Computed values

According to DFT-r2SCAN, Ca4Sn9Te13 [I4/m] has a V/N of 32.7 Å^3/atom.
In experiments on MnSiN2 (Pna21), the volume is 10.83 Å³/atom (diffraction). According to DFT-r2SCAN, manganese silicon nitride [Pna2$_1$] has a V/N of 10.7 Å^3/atom.
At the r2SCAN+rVV10 level, BaCuInS3 [Pmn21] shows a V/N of 24.6 Å^3/atom.
According to r2SCAN+rVV10, Nb$_{14}$C$_6$NTe$_7$Se$_7$ [P321] has a V/N of 19.1 Å^3/atom.